Computed values

Task: estimate the GAM result for Hf$_{3}$VC$_{4}$ [Pm$\bar{3}$m].
Answer: Poisson's ratio (Hill average) 0.207, longitudinal speed of sound in a polycrystal 6.366 km/s, transverse speed of sound in a polycrystal 3.868 km/s and elastic Debye temperature 562.5 K

Task: estimate the GGA-PBEsol result for MgS$_{2}$ [Pa$\bar{3}$].
Answer: Poisson's ratio (Hill average) 0.256, longitudinal speed of sound in a polycrystal 6.654 km/s, transverse speed of sound in a polycrystal 3.811 km/s and elastic Debye temperature 475.7 K

Task: estimate the GGA-PBEsol result for Pt$_{5}$Rh [P$\bar{6}$2m].
Answer: Poisson's ratio (Hill average) 0.385, longitudinal speed of sound in a polycrystal 4.344 km/s, transverse speed of sound in a polycrystal 1.880 km/s and elastic Debye temperature 257.1 K

Q: What does GGA-PBEsol give for CaZrSb [P4/nmm]?
A: The Poisson's ratio (Hill average) is 0.264, the longitudinal speed of sound in a polycrystal is 4.566 km/s, the transverse speed of sound in a polycrystal is 2.587 km/s and the elastic Debye temperature is 289.5 K.

Task: estimate the GGA-PBEsol result for Ba$_{4}$CoCuO$_{6}$ [C2/m].
Answer: Poisson's ratio (Hill average) 0.320, longitudinal speed of sound in a polycrystal 4.524 km/s, transverse speed of sound in a polycrystal 2.326 km/s and elastic Debye temperature 302.6 K

Task: estimate the GGA-PBEsol result for Ti$_{6}$PdIn [Pm$\bar{3}$].
Answer: Poisson's ratio (Hill average) 0.325, longitudinal speed of sound in a polycrystal 5.604 km/s, transverse speed of sound in a polycrystal 2.854 km/s and elastic Debye temperature 374.7 K

Task: estimate the GGA-PBEsol result for Nb$_{3}$Cu [Pm$\bar{3}$n].
Answer: Poisson's ratio (Hill average) 0.323, longitudinal speed of sound in a polycrystal 5.676 km/s, transverse speed of sound in a polycrystal 2.903 km/s and elastic Debye temperature 382.8 K

Task: estimate the GGA-PBEsol result for La$_{6}$LuScO$_{2}$ [Fm$\bar{3}$m].
Answer: Poisson's ratio (Hill average) 0.262, longitudinal speed of sound in a polycrystal 3.918 km/s, transverse speed of sound in a polycrystal 2.226 km/s and elastic Debye temperature 249.4 K

Task: estimate the GGA-PBEsol result for V$_{2}$CrW$_{3}$Pt$_{6}$ [C2/m] (remark: not the ground state).
Answer: Poisson's ratio (Hill average) 0.268, longitudinal speed of sound in a polycrystal 5.260 km/s, transverse speed of sound in a polycrystal 2.960 km/s and elastic Debye temperature 402.9 K

Task: estimate the GGA-PBEsol result for ScTaAl4 [F-43m].
Answer: Poisson's ratio (Hill average) 0.186, longitudinal speed of sound in a polycrystal 6.723 km/s, transverse speed of sound in a polycrystal 4.175 km/s and elastic Debye temperature 539.3 K

Q: What does r²SCAN give for MgO [Pm-3n]?
A: The Poisson's ratio (Hill average) is 0.345, the longitudinal speed of sound in a polycrystal is 8.116 km/s, the transverse speed of sound in a polycrystal is 3.950 km/s and the elastic Debye temperature is 543.3 K.
Measurements on MgO (Fm-3m) find a transverse speed of sound of 5.76 km/s (293 K) and a Debye temperature of 941 K. Measurements on MgO (cubic, Fm-3m) find a Poisson's ratio of 0.175 (polycrystal, 293 K). Measurements on MgO (rock salt, Fm-3m) find a longitudinal speed of sound of 9.696 km/s (293 K, Hill average of single-crystal constants, resonance).

Task: estimate the GGA-PBEsol result for KCaCoH6 [F-43m].
Answer: Poisson's ratio (Hill average) 0.279, longitudinal speed of sound in a polycrystal 5.279 km/s, transverse speed of sound in a polycrystal 2.922 km/s and elastic Debye temperature 440.8 K

Q: What does GGA-PBEsol give for CsK$_{2}$Sb [Fm$\bar{3}$m]?
A: The Poisson's ratio (Hill average) is 0.233, the longitudinal speed of sound in a polycrystal is 2.739 km/s, the transverse speed of sound in a polycrystal is 1.617 km/s and the elastic Debye temperature is 157.1 K.

Task: estimate the GGA-PBEsol result for IrNi [Pmmn].
Answer: Poisson's ratio (Hill average) 0.293, longitudinal speed of sound in a polycrystal 5.453 km/s, transverse speed of sound in a polycrystal 2.949 km/s and elastic Debye temperature 423.9 K

Q: What does GGA-PBEsol give for Au$_{2}$AgZn [C2/m]?
A: The Poisson's ratio (Hill average) is 0.402, the longitudinal speed of sound in a polycrystal is 3.526 km/s, the transverse speed of sound in a polycrystal is 1.425 km/s and the elastic Debye temperature is 190.0 K.

Q: What does SOGGA give for Cs$_{3}$NaTe [Pm$\bar{3}$m]?
A: The Poisson's ratio (Hill average) is 0.295.

Q: What does GGA-PBEsol give for Ba$_{2}$MgTe$_{2}$Cl$_{2}$ [I4/mmm] (remark: doubtful: two programs disagree under PBEsol)?
A: The Poisson's ratio (Hill average) is 0.336, the transverse speed of sound in a polycrystal is 1.629 km/s and the elastic Debye temperature is 166.4 K.

Task: estimate the GGA-PBEsol result for ordered Zr$_{3}$In$_{0.5}$Ga$_{0.5}$ [Pm$\bar{3}$].
Answer: Poisson's ratio (Hill average) 0.286, longitudinal speed of sound in a polycrystal 4.952 km/s, transverse speed of sound in a polycrystal 2.712 km/s and elastic Debye temperature 327.1 K

Q: What does optPBE-vdW give for La$_{3}$GaC [Pm$\bar{3}$m]?
A: The Poisson's ratio (Hill average) is 0.244, the longitudinal speed of sound in a polycrystal is 4.171 km/s, the transverse speed of sound in a polycrystal is 2.427 km/s and the elastic Debye temperature is 263.9 K.

Task: estimate the r²SCAN result for IrO2 [Pa-3].
Answer: Poisson's ratio (Hill average) 0.296, longitudinal speed of sound in a polycrystal 6.473 km/s, transverse speed of sound in a polycrystal 3.482 km/s and elastic Debye temperature 540.5 K

Q: What does GGA-PBEsol give for TaMoIr$_{2}$ [Cmmm]?
A: The Poisson's ratio (Hill average) is 0.287, the longitudinal speed of sound in a polycrystal is 5.385 km/s, the transverse speed of sound in a polycrystal is 2.941 km/s and the elastic Debye temperature is 395.5 K.

Task: estimate the r²SCAN result for Ti3AlC [Pm-3m].
Answer: Poisson's ratio (Hill average) 0.228, longitudinal speed of sound in a polycrystal 8.541 km/s, transverse speed of sound in a polycrystal 5.067 km/s and elastic Debye temperature 685.0 K
Experiment gives it a Poisson's ratio of 0.25 (powder).

Task: estimate the HSE06 result for NbV3Au4 [I4/mmm].
Answer: Poisson's ratio (Hill average) 0.299, longitudinal speed of sound in a polycrystal 3.749 km/s, transverse speed of sound in a polycrystal 2.008 km/s and elastic Debye temperature 259.9 K

Q: What does GGA-PBEsol give for Hf$_{2}$ZnGa [Amm2]?
A: The Poisson's ratio (Hill average) is 0.272, the longitudinal speed of sound in a polycrystal is 4.400 km/s, the transverse speed of sound in a polycrystal is 2.462 km/s and the elastic Debye temperature is 312.2 K.